Measurements on KC2O2N5 (P-1) find a volume of 12.72 Å³/atom (100 K, diffraction). Within r²SCAN, KC₂O₂N₅ [P1̄] is found to have a volume of 13.0 Å³ per atom. Within r2SCAN+rVV10, La2PtTe [R3m] is found to have an electrons per atom (filled shells, Te 5s) of 1.7, a band centre from the Fermi level (filled shells, Te 5s) of -11.41 eV, an electrons per atom (filled shells, Te 5p) of 4.5 and a band centre from the Fermi level (filled shells, Te 5p) of -3.03 eV. La2Pd6Sb [C2/m] was studied in r²SCAN, where its field gradient Vzz (La) equals 2.66 ×10²¹ V/m², its field gradient's asymmetry (La) equals 0.39, its quadrupole coupling size (La) equals 13.2 MHz, its highest NQR line (La) equals 2.80 MHz, its field gradient Vzz (Sb) equals 3.29 ×10²¹ V/m² and its field gradient's asymmetry (Sb) equals 0.22. Ba₈Ge₂P [C2/m] was studied in r²SCAN, where its magnetisation equals 0.049 T and its spin polarisation at Fermi level equals 12 %. Within r2SCAN+rVV10, C₁₃H₁₂AgN₃O₃ [P1̄] is found to have an electron density of states mass of 8.1 m_e, an effective density of conduction states at 300 K of 5.8e+20 per cm³, a distance to the next conduction band of 0.03 eV, a hole mass of 12 m_e, a hole density of states mass of 12 m_e and an effective density of valence states at 300 K of 1.1e+21 per cm³. Within r²SCAN, Nb₈RhSi₂Sb₄ [I4̄2m] is found to have a nearest neighbours (Si–Si) of 2.49 Å, a nearest neighbours (Rh–Sb) of 2.59 Å and a nearest neighbours (Nb–Si) of 2.62 Å. AgCrBr4 [P2/m] was studied in r2SCAN+U+rVV10, where its electron mass within layers equals 1.9 m_e, its electron density of states mass equals 9.4 m_e, its effective density of conduction states at 300 K equals 7.2e+20 per cm³, its distance to the next conduction band of its spin equals 0.24 eV, its hole mass equals 1.7 m_e and its hole mass within layers equals 1.2 m_e. Hf3TiPt4 [Pm] was studied in r²SCAN, where its electrons per atom (filled shells, Hf 5d) equals 3.0, its band centre from the Fermi level (filled shells, Hf 5d) equals -3.02 eV, its electrons per atom (filled shells, Ti 3d) equals 2.8, its band centre from the Fermi level (filled shells, Ti 3d) equals -2.14 eV, its electrons per atom (filled shells, Pt 5d) equals 8.8 and its band centre from the Fermi level (filled shells, Pt 5d) equals -4.20 eV. LaIr₂Ge₄ [Pnma] was studied in r²SCAN, where its plasma frequency equals 2.75 eV, its rms Fermi velocity equals 4.42 ×10⁵ m/s, its resistivity times mean free path equals 30.5 ×10⁻¹⁶ Ω m², its lowest plasma frequency equals 1.84 eV, its highest plasma frequency equals 3.93 eV and its resistivity times mean free path along best axis equals 15.6 ×10⁻¹⁶ Ω m². MoIrZn₂ [P4mm] was studied in r²SCAN, where its states at the Fermi level equals 0.36 per eV per atom. BiCrSe₂ [P2₁/m] was studied in r2SCAN+rVV10, where its states at Fermi level with spin-orbit coupling equals 0.19 per eV per atom. Au₈Zn₂Sn [C2/m] was studied in r²SCAN, where its mean Bader basin volume (Au) equals 19.6 Å³, its mean Bader basin volume (Zn) equals 11.1 Å³ and its mean Bader basin volume (Sn) equals 20.6 Å³. Sr₂UNpO₆ [P2₁/c] was studied in r2SCAN+U, where its electrons per atom (filled shells, U 6d) equals 1.5, its band centre from the valence band top (filled shells, U 6d) equals -5.10 eV, its electrons per atom (filled shells, U 5f) equals 2.8, its band centre from the valence band top (filled shells, U 5f) equals -1.37 eV, its electrons per atom (filled shells, Np 6d) equals 1.5 and its band centre from the valence band top (filled shells, Np 6d) equals -5.09 eV. Sb₂Se [Cmm2] was studied in r2SCAN+rVV10, where its unscreened plasma energy of free electrons equals 5.64 eV, its least unscreened plasma energy over polarisations equals 4.05 eV, its lowest plasmon equals 16.29 eV, its plasmonic quality −ε1/ε2 at 633 nm equals 0.13, its sunlight absorbed by an opaque piece equals 31 % and its daylight through a 10 nm film equals 15 %. Sc₃Zn₃N [Fd3̄m] was studied in r²SCAN, where its permittivity at 633 nm (ε1) equals -4.1 and its permittivity at 633 nm (ε2) equals 15. BaRhZn₂ [R3̄m] was studied in r²SCAN, where its field gradient Vzz (Zn) equals 7.96 ×10²¹ V/m², its field gradient's asymmetry (Zn) equals 0.00, its quadrupole coupling size (Zn) equals 23.5 MHz and its highest NQR line (Zn) equals 7.04 MHz. Within r²SCAN, SrMg₂Pt₃ [P6/mmm] is found to have a states at the Fermi level per eV per atom of its element (Sr 4d) of 0.46 and a states at the Fermi level per eV per atom of its element (Pt 5d) of 0.25. Within r²SCAN, Bi₂Ti₄O₁₁ [C2/c] is found to have a distance to the next valence band of 0.00 eV. Ta₂NbB₆ [P6/mmm] was studied in r²SCAN, where its permittivity at 633 nm (ε1) equals -15 and its permittivity at 633 nm (ε2) equals 18. Within r²SCAN, CrIr₄ [I4/m] is found to have a volume of 13.9 Å³ per atom. Ag₃Zn₄ [P6₃/m] was studied in r²SCAN, where its plasma frequency equals 7.16 eV, its rms Fermi velocity equals 11.0 ×10⁵ m/s, its resistivity times mean free path equals 11.1 ×10⁻¹⁶ Ω m², its lowest plasma frequency equals 6.46 eV, its highest plasma frequency equals 8.38 eV and its resistivity times mean free path along best axis equals 8.46 ×10⁻¹⁶ Ω m². C16H14ClNO [P21] was studied in r2SCAN+rVV10, where its quadrupole coupling size (N) equals 6.76 MHz, its highest NQR line (N) equals 6.24 MHz, its field gradient Vzz (Cl) equals 34.4 ×10²¹ V/m², its field gradient's asymmetry (Cl) equals 0.14, its quadrupole coupling size (Cl) equals 67.9 MHz and its highest NQR line (Cl) equals 34.1 MHz. Within r²SCAN, Rh₂PdIn₄ [I4/mmm] is found to have a nearest neighbours (Pd–In) of 2.77 Å and a nearest neighbours (Rh–In) of 2.77 Å. Y₂Ir₄AlSn₃ [P4̄m2] was studied in r²SCAN, where its resistivity times mean free path along worst axis equals 23.2 ×10⁻¹⁶ Ω m². LiMg₃Rh₂ [P3̄m1] was studied in r²SCAN, where its permittivity at 633 nm (ε1) equals -9.7 and its permittivity at 633 nm (ε2) equals 14. PbCr3(BO3)4 [R32] was studied in r2SCAN+U, where its plasma frequency equals 0.30 eV, its rms Fermi velocity equals 1.08 ×10⁵ m/s, its resistivity times mean free path equals 663 ×10⁻¹⁶ Ω m², its lowest plasma frequency equals 0.20 eV, its highest plasma frequency equals 0.34 eV and its resistivity times mean free path along best axis equals 550 ×10⁻¹⁶ Ω m². Within r²SCAN, Hf₂PtAu [P2₁/m] is found to have a volume of 19.3 Å³ per atom. PtCu₆Zn₂ [C2/m] was studied in r²SCAN, where its shear modulus equals 50.3 GPa, its Young's modulus equals 137 GPa, its Poisson ratio equals 0.36, its density equals 10.6 g/cm³, its hydrostatic bulk modulus equals 161 GPa and its universal anisotropy index equals 2.0. Within r²SCAN, NaLi₂Cl₃ [I4/mmm] is found to have a quadrupole coupling size (Li) of 0.029 MHz and a highest NQR line (Li) of 0.014 MHz. Within r2SCAN with spin–orbit coupling, Tl₂Ba(SeO₃)₂ [R3̄m] is found to have a valence spin splitting of 0.00 meV, a valence spin splitting coefficient α of 0.00 eV Å, a conduction spin splitting of 0.00 meV and a conduction spin splitting coefficient α of 0.00 eV Å. CaZrZn [I4/mmm] was studied in r²SCAN, where its states at the Fermi level equals 0.75 per eV per atom. CaPdAg [Imma] was studied in r²SCAN, where its nearest neighbours (Ag–Ag) equals 2.74 Å, its nearest neighbours (Pd–Ag) equals 2.77 Å and its nearest neighbours (Ca–Pd) equals 3.23 Å.